monoclinic CoMo11O48Sr12 (C2) by r2SCAN+U → bulk modulus B0 73 GPa
orthorhombic dicalcium ferrite (Ima2), ion: Cu, by: interstitial, directions: 1 by r2SCAN (on a learned potential's structures, which DFT didn't relax again where its forces were small, with any size correction from that potential's own relaxations) → lowest energy barrier for long-range migration of interstitial Cu 0.43 eV
Nb3Pd2Pt6Au (C2/m) by DFT-r2SCAN → E_f -0.59 eV atom⁻¹
trigonal C36La7O6 (P-31m) by r2SCAN+rVV10 → V/N 12.1 Å3/atom
tetragonal AlGeNb3Si2Zr2 (P4_1), (110) surface by DFT-r2SCAN → r2SCAN E_ads(CH4, molecular) -0.29 eV
orthorhombic rubidium perrhenate (Pbcn), (001) surface by DFT-r2SCAN → E_surf 0.15 J m⁻²
tetragonal Al3CuP2Se2 (P-4m2) by DFT-r2SCAN → E_f -0.74 eV atom⁻¹
orthorhombic aluminum antimonide (Pbam) by DFT-HSE06 → calculated min. direct gap 1.63 eV, calculated band gap including spin-orbit coupling 1.36 eV [experimental value: AlSb (F-43m): smallest direct gap = 2.27 eV (300 K), band gap = 1.6 eV]
ZnIn2SnP4 (I-42m) by DFT-r2SCAN → V/N 24.2 Å3/atom
monoclinic GeRhRuTe3 (P2_1), (010) surface by r2SCAN+rVV10 → E_surf 0.93 J m⁻²
KHf2Se4 (Pnma) by r2SCAN+rVV10 → E_f -1.53 eV atom⁻¹
orthorhombic AsInTeZn (Pmn2_1) by G0W0@r2SCAN (with r2SCAN's spin-orbit coupling added) → smallest direct bandgap in single-shot GW (G₀W₀) with spin–orbit effects 1.15 eV, calculated offset of the smallest direct gap above the band gap in G0W0 with SOC 0.00 eV
L12 AuCu3 (Pm-3m) by DFT-r2SCAN → G-modulus 53 GPa, Young modulus 142 GPa [experimental value: AuCu3 (fcc, Fm-3m): Young's modulus = 114.74 GPa (polycrystal)]
tetragonal AlCuLu2 (P4/mmm), (111) surface by DFT-PBEsol → E_vac − EF 3.35 eV
hexagonal Ag4C2SiTi4 (P6_3/mmc), non-spin-polarized by DFT-r2SCAN → E_f -0.51 eV atom⁻¹
tetragonal rubidium uranate (I4/mmm) by r2SCAN+U → bulk modulus B0 59 GPa
CsCuTiSeS2 (Pnma) by r2SCAN+rVV10 → equilibrium crystal shape (ECS) elongation 1.02, degree of flatness of the equilibrium particle shape 1.03, Wulff area fraction of the main facet family 38 %, mean surface energy of the equilibrium morphology 0.45 J m⁻², energy of formation for a particle 5 nanometres in size -1.194 eV atom⁻¹, Wulff crystal sphericity 0.92
monoclinic InLaPb5 (Cm), (001) surface by DFT-r2SCAN → E_surf 0.41 J m⁻²
tetragonal AlLiO10Ta2W (P-42_1m) by DFT-HSE06 → calculated min. direct gap 4.54 eV
hexagonal cadmium hydroxyfluoride (P6_3mc) by r2SCAN+rVV10 → energy of the next band above the CBM at the same k-point, relative to the CBM 2.60 eV, smallest separation ΔE_min to the next band for near-edge hole states 0.00 eV, hole effective mass in the lightest direction 1.99 m₀, largest principal effective mass of holes 7.90 m₀, energy separation between the VBM and the opposite-spin valence band edge 0.00 eV, energy separation to the next band at the valence band maximum 0.00 eV
rhombohedral MgNdO6PbTa (R3) by DFT-r2SCAN (remark: with spin-orbit coupling) → formation energy with respect to competing phases 47 meV/atom
L12 GeMn3, (110) surface by DFT-r2SCAN → E_vac − EF 4.01 eV
triclinic AuCa2Cu6O24Pt7 (P-1) by DFT-HSE06 → V/N 10.5 Å3/atom
rhombohedral O2ScTl (R-3m) by r2SCAN+rVV10 → magnetic moment per atom 0.00 Bohr magnetons per atom
tetragonal CuNi2Zn (P4/mmm) by DFT-r2SCAN (remark: the magnetic order is undecided) → magnetic moment per atom 0.00 Bohr magnetons per atom
TaSe3 (P21/m), (10-1) surface by r2SCAN+rVV10 → E_surf 0.20 J m⁻²
monoclinic Au5Cu3PdPt6Ru6 (Cm) by DFT-r2SCAN → density ρ 16.32 g/cm3, density of states at the Fermi level 0.68 per eV per atom
La3InGa2N6 (Cc) by r2SCAN+rVV10 → E_f -0.99 eV atom⁻¹
Ni(NO3)2 (P-1) by r2SCAN+U+rVV10 → V/N 10.5 Å3/atom [experimental value: Ni(NO3)2 (Pa-3): volume = 10.85 Å³/atom (diffraction)]
orthorhombic indium(I) tetrafluoroborate (Pnma) by r2SCAN+rVV10 → density ρ 3.78 g/cm3, formation energy with respect to competing phases -97 meV/atom, cohesive energy of the solid 4.82 eV atom⁻¹
orthorhombic N4TiW2 (Pmma) by DFT-r2SCAN → V/N 10.4 Å3/atom
hexagonal NiSb2Zr6 (P-62m) by DFT-r2SCAN → V/N 21.4 Å3/atom